First-principles data

Task: estimate the DFT-PBEsol result for Ti6ZnSb2 (P-62m).
Answer: bulk modulus 125 GPa

Task: estimate the rVV10 result for PtTe (R-3m) (+1.6% biaxial strain in the (0001) plane).
Answer: lowest optical phonon at the zone centre (negative if imaginary) 77.41 cm⁻¹

Task: estimate the PET-MAD-S 1.6 (machine-learned potential) result for Zn3MoO6 (R3) (+2% biaxial strain in the (0001) plane).
Answer: volume 11.6 Å³ per atom

Task: estimate the DFT-r2SCAN result for RaMgPH (P3m1) (-1% biaxial strain in the (0001) plane).
Answer: lowest optical phonon at the zone centre (negative if imaginary) 120.7 cm⁻¹, mean electronic relative permittivity 6.663, long-wavelength refractive index (mean over directions) 2.581 and birefringence (extraordinary less ordinary index) -0.056

Q: What does DFT-PBEsol give for CsKMg2Sb2 (P4mm)?
A: The elastic Debye temperature is 181.5 K.

Task: estimate the rVV10 result for Ti2Nb2SeS (Imma).
Answer: formation energy -0.83 eV per atom

Task: estimate the TM result for AgAl2B6 (P6/mmm).
Answer: formation energy 0.16 eV per atom

Q: What does r2SCAN+D3(BJ)-ATM give for calcium molybdate (P21/c)?
A: The volume is 33.2 Å³ per atom.
Experimentally, CaMoO4 (I41/a) has a volume of 12.98 Å³/atom (diffraction).

Q: What does DFT-r2SCAN give for scheelite strontium tungstate (I41/a)?
A: The highest zone-centre vibration of the computed cell is 933.1 cm⁻¹.

Q: What does optB86b-vdW give for CdZn5S4Se2 (P3m1) (remark: doubtful: it includes the strain energy of another functional's geometry)?
A: The formation energy is -0.77 eV per atom.

Q: What does DFT (LDA) give for Hf2NbV5S12 (P1) (+3.6% biaxial strain in the (001) plane)?
A: The computed band gap is 0.38 eV.

Q: What does MS1 give for ScInAl2N4 (I-4)?
A: The electron effective mass is 0.30 electron masses.